Simulation summary

According to PBE, VW (Cmmm) has a volume of 14.8 Å³/atom.

According to LDA, cubic LaAlO3 (Pm-3m) (remark: without LO-TO splitting) has a top optical phonon of 702 cm-1.

At the PBEsol level, ScIn$_{4}$GaN$_{6}$ (C2/m, #12) (-2.4% biaxial strain in the (001) plane) shows a calculated band gap of 0.68 eV.

At the GFN1-xTB (tight binding) level, Ga$_{2}$AlAs$_{3}$ (Imm2, #44) (+3% biaxial strain in the (001) plane) (remark: without LO-TO splitting) shows a top optical phonon of 304 cm-1.

At the MACE-MPA-0 (machine-learned potential) level, YZrNO2 (Pmma) (remark: without LO-TO splitting) shows a top optical phonon of 866 cm-1.

At the RPBE level, Ag$_{3}$Cu$_{3}$Sn$_{2}$ (Pmm2, #25) shows a density of states within about 0.2 eV of the Fermi level of 0.254 states/eV per atom.

According to PBEsol+D3(BJ), aluminum nitride (F$\bar{4}$3m, #216) (-0.75% uniaxial strain along [111]) has a calculated smallest direct gap of 4.353 eV. Experiment gives AlN (F-43m) a smallest direct gap of 5.93 eV (film, spectroscopic ellipsometry).

At the vdW-DF-cx level, RhCuAl$_{4}$ (P4/mmm, #123) (remark: doubtful: the k-mesh, or the interpolation on it, may be too coarse) shows a density of states within about 0.2 eV of the Fermi level of 0.457 states/eV per atom.

According to PBE, alpha-quartz silica (P3$_{1}$21, #152) has a volume of 13.4 Å³/atom. Experiment gives it a volume of 12.56 Å³/atom (diffraction).

At the MS2 level, MnZn$_{3}$ (P4/mmm, #123) (+1.6% biaxial strain in the (001) plane) shows a net moment of 0.00 μB/atom.

At the revPBE level, anti-CdI2-type tantalum hemicarbide (-1.5% biaxial strain in the (0001) plane, other dimensions held) (remark: doubtful: the k-mesh, or the interpolation on it, may be too coarse) shows a density of states within about 0.2 eV of the Fermi level of 0.231 states/eV per atom and a mean Fermi velocity of 4.140 10⁵ m/s.

According to PET-OMAD-S (machine-learned potential), palladium (-1% biaxial strain in the (001) plane) has a volume of 14.5 Å³/atom. In the lab, unstrained Pd (Fm-3m) shows a volume of 14.75 Å³/atom (diffraction).

According to rigid-ion Morse (force field), ordered Sn$_{0.25}$Ge$_{0.5}$Si$_{0.25}$O$_{2}$ (Pmmm, #47) (+2% uniaxial strain along [010]) has a volume of 9.8 Å³/atom.

According to SevenNet-l3i5 (machine-learned potential), ordered Sn$_{0.25}$Si$_{0.25}$Ge$_{0.5}$ (P$\bar{4}$m2, #115) has an elastic constant C44 of 26.65 GPa, a Poisson's ratio (Hill average) of 0.334, a Vickers hardness (empirical estimate) of 3.714 GPa, a longitudinal speed of sound in a polycrystal of 4.525 km/s, a transverse speed of sound in a polycrystal of 2.261 km/s and an elastic Debye temperature of 257.6 K.

At the rev-vdW-DF2 level, ordered Sn$_{2.5}$Ge$_{0.5}$C$_{2}$ (R3m, #160) (+0.75% biaxial strain in the (0001) plane) shows a density of states within about 0.2 eV of the Fermi level of 0.184 states/eV per atom, an energy relative to the unstrained cell of 0.194 meV/atom and a mean in-plane stress, positive in tension of 0.491 GPa.

According to optB86b-vdW, ordered Si$_{0.5}$Ge$_{0.3}$Sn$_{0.2}$ (R3m, #160) has a density of states within about 0.2 eV of the Fermi level of 0.040 states/eV per atom.

At the PBEsol level, LiSr$_{2}$Ge$_{3}$ (Pnnm, #58) (-3% uniaxial strain along [010], other dimensions held) shows a mean distance to the nearest neighbour of 2.744 Å, a shortest distance from Li to its first shell of neighbours of 2.735 Å and a longest distance from Li to its first shell of neighbours of 2.874 Å.

According to PBE0@PBE, LaSbIn$_{2}$O$_{6}$ (P$\bar{3}$m1, #164) has a calculated band gap of 2.39 eV.

At the PBEsol level, TiCo$_{2}$NiSi$_{2}$ (Pmc2$_{1}$, #26) (-1.5% uniaxial strain along [100]) shows a lattice constant a of 3.464 Å, a lattice constant b of 7.624 Å, a lattice constant c of 5.184 Å, a density of 6.807 g/cm³, a mean distance to the nearest neighbour of 2.345 Å and a shortest distance from Ti to its first shell of neighbours of 2.485 Å.

At the SevenNet-0 (machine-learned potential) level, chalcopyrite silver indium selenide shows a volume of 29.1 Å³/atom. Experiment gives it a volume of 27.00 Å³/atom (diffraction).

According to optB88-vdW, ordered ReS₀.₂₅Te₁.₇₅ (No. 8) has an energy of formation of 0.13 eV/atom.

According to r2SCAN, Pb$_{2}$BiTaO$_{6}$ (Amm2, #38) (+3.38% shear strain between [001] and [100]) has a mean distance to the nearest neighbour of 2.067 Å, a shortest distance from Bi to its first shell of neighbours of 2.262 Å and a longest distance from Bi to its first shell of neighbours of 2.407 Å.

At the r2SCAN level, LiSiVO$_{5}$ (P2$_{1}$/m, #11) shows a calculated gap between filled and empty bands at the mesh's k-points, which can be wider than the band gap (0 if under 0.1 eV) of 2.05 eV.

At the PET-OMAD-S (machine-learned potential) level, CdZn$_{2}$O$_{3}$ (P6$_{3}$mc, #186) (+2.4% uniaxial strain along [0001], other dimensions held) shows a lowest optical phonon at the zone centre (negative if imaginary) of 30.83 cm⁻¹.

At the MACE-MPA-0 (machine-learned potential) level, wurtzite-derived Zn$_{3}$WN$_{4}$ shows an energy of formation of -0.29 eV/atom.

According to optB88-vdW, hafnium ditelluride (P$\bar{3}$m1, #164) (-1.5% uniaxial strain along [1-100]) has a density of states within about 0.2 eV of the Fermi level of 0.176 states/eV per atom, a mean Fermi velocity of 3.914 10⁵ m/s, an energy relative to the unstrained cell of 1.708 meV/atom and a uniaxial stress, positive in tension of -1.175 GPa.

According to r2SCAN+SOC, ThAu (Cmcm, #63) has a density of states within about 0.2 eV of the Fermi level of 1.001 states/eV per atom and a mean Fermi velocity of 3.214 10⁵ m/s.

According to LDA, MoSiC$_{2}$ (Ima2, #46) has a density of states within about 0.4 eV of the Fermi level of 0.488 states/eV per atom.

At the HSE06@PBE level, pyrite-type PtP2 (Pa-3) (+3% biaxial strain in the (001) plane) shows a calculated smallest direct gap of 2.068 eV.

At the PBE level, Ga2NP (R3m) (-2.4% uniaxial strain along [0001], other dimensions held) shows a density of states within about 0.2 eV of the Fermi level of 0.059 states/eV per atom.

According to MACE-MPA-0 (machine-learned potential), ordered Cd$_{0.5}$Zn$_{0.5}$O (P4/nmm, #129) has a volume of 16.4 Å³/atom.

According to r2SCAN, ZrTiS4 (P2/c) (remark: without LO-TO splitting) has a top optical phonon of 408 cm-1.